DFT results

crystal, symmetry, case, functional, remark, result, experiment
chalcopyrite GaCuSe2, -, "under biaxial strain of +1.6% in the (110) plane, other dimensions fixed", PBEsol, -, elastic strain energy 5.391 meV per atom; mean in-plane stress (negative in compression) 2.468 GPa, -
ZnNiY2, "P4/mmm, no. 123", -, r2SCAN, -, stiffness matrix element C13 51.00 GPa; stiffness matrix element C33 116.3 GPa; stiffness matrix element C44 32.69 GPa; Hill-averaged Poisson ratio 0.293; longitudinal sound velocity vl (polycrystalline) 4.537 km s⁻¹; transverse sound velocity vt of the polycrystalline aggregate 2.456 km s⁻¹, -
rocksalt NpS, -, +1.6% (001) biaxial strain, PBEsol, -, net spin moment 1.93 μB/atom, -
A15 Nb3Si, -, -, AM05, -, density of electronic states g(E) within roughly 0.2 eV on either side of the Fermi level 1.349 states/eV per atom, -
VMnB6, "Cm, no. 8", -, HSE06, -, density of electronic states g(E) within roughly 0.2 eV on either side of the Fermi level 0.120 states/eV per atom; degree of spin polarisation around EF 23.98 %; largest on-site spin moment 2.475 Bohr magnetons, -
Fe5MnNi6, Immm, -, r2SCAN, doubtful: it includes the strain energy of another functional's geometry, heat of formation -0.08 eV/atom, -
SnScBaF, "P4/nmm, no. 129", -, PBEsol, doubtful: two programs disagree under PBEsol, electron effective mass 2.43 m0, -
ordered Cd0.4Hg0.6S0.6Se0.4, "R-3m, no. 166", -, HSE06, -, density of electronic states g(E) within roughly 0.2 eV on either side of the Fermi level 0.212 states/eV per atom, -
IrLa4O7, "C2/m, no. 12", uniaxial strain ∥ [010]: -1.5%, r2SCAN, -, volume 15.4 Å³/atom, -
TaBaO3, "Pm-3m, no. 221", at the lattice parameters of BaPuO3, PBEsol, -, average nearest-neighbor distance 2.354 Å; mean bond length between the Ta site and its 6 nearest neighbours 2.174 Å, -
PdRu3Mn8, "P4/mmm, no. 123", -, r2SCAN, doubtful: it relaxed to a cell whose proportions differ from the given one's by over 8%, stiffness matrix element C44 120.8 GPa; largest on-site spin moment 3.924 Bohr magnetons, -
Mg7S3Te4, R3m, -, PBEsol, -, heat of formation -1.02 eV/atom, -
C14 Laves phase Co2Ta, -, +0.5% (0001) biaxial strain, mBEEF, -, density of electronic states g(E) within roughly 0.4 eV on either side of the Fermi level 1.290 states/eV per atom, -
HfVO4, I-4m2, -, PBEsol, -, computed band gap Eg 0.00 eV, -
AgPdTi2, "Fm-3m, no. 225", -, PET-OMat-S (machine-learned potential), -, heat of formation -0.15 eV/atom, -
α-Ta2C, "P-3m1, no. 164", +1.5% (11-20) biaxial strain, r2SCAN, -, density of electronic states g(E) within roughly 0.2 eV on either side of the Fermi level 0.233 states/eV per atom; elastic strain energy 10.38 meV per atom; mean in-plane stress (negative in compression) 7.828 GPa, -
RhCo3Pt2, "Pmm2, no. 25", -, PBEsol, -, spectral reflectance at 589 nm 72.35 %; refractive index n (λ = 589 nm) 2.674; absorption index k at 589 nm 5.019; refractive index n (λ = 193 nm) 1.158; absorption index k at 193 nm 1.734, -
Rh3Au, Cmmm, on the lattice of Pt3Au, PBEsol, -, density of electronic states g(E) within roughly 0.2 eV on either side of the Fermi level 1.875 states/eV per atom; ⟨vF⟩ 2.855 10⁵ m/s, -
CuMnV10Si4, "I-42m, no. 121", under an applied pressure of 10 GPa, PET-MAD-S 1.6 (machine-learned potential), -, volume 11.9 Å³/atom, -
C12H12O4, "C2/m, no. 12", under an applied pressure of 4.5 GPa, r2SCAN+D3(BJ), -, volume 7.2 Å³/atom, "C12H12O4 (C2/m) at ambient pressure: volume = 9.20 Å³/atom (293 K, diffraction)"
AuTi4AsN2, "P-6m2, no. 187", -, vdW-DF-cx, doubtful: it includes the strain energy of another functional's geometry, heat of formation -1.44 eV/atom, -
Ni3Co3FeMn, "C2/m, no. 12", -, SevenNet-l3i5 (machine-learned potential), -, volume 11.1 Å³/atom, -
In2Sc3AlN6, Pm, -, WC, -, heat of formation -1.34 eV/atom, -
Co5V4Sb5, "I-4, no. 82", "under biaxial strain of +2% in the (100) plane, other dimensions fixed", PBEsol, -, elastic strain energy 13.82 meV per atom; mean in-plane stress (negative in compression) 6.489 GPa, -
Co2NiTi, "P4/mmm, no. 123", -, r2SCAN, doubtful, bulk elastic modulus 188 GPa, -
Ca3MgGa16, Pm, -, PBEsol, -, volume 19.7 Å³/atom, -
Zr3Se, "Cmcm, no. 63", uniaxial strain ∥ [010]: +1.5%, HSE06, -, volume 20.7 Å³/atom, -
NbZnF6, "Fm-3m, no. 225", "under biaxial strain of -1.5% in the (001) plane, other dimensions fixed", TM, "doubtful: the average over energy may be far from the value at the Fermi level itself, and can even change the other way", density of electronic states g(E) within roughly 0.2 eV on either side of the Fermi level 1.813 states/eV per atom, -
CrTi3Se8, "P-3m1, no. 164", -, PBEsol+SOC, -, computed band gap Eg 0.00 eV, -
AuCl3, P21/c, +2% biaxial strain in the (001) plane, LDA, doubtful, mh* (harmonic average over directions) 2.125 m0, -
InKS2, "Pna2_1, no. 33", -1% (100) biaxial strain, PET-OMAD-S+D3(BJ) (machine-learned potential), -, elastic strain energy 1.168 meV per atom; mean in-plane stress (negative in compression) -0.735 GPa, -
ordered Mn8Sn0.5Ge0.5, "C2/m, no. 12", uniaxial strain ∥ [010]: +3.6%, PBEsol, -, elastic strain energy 10.36 meV per atom; uniaxial stress σ (positive in tension) 8.033 GPa, -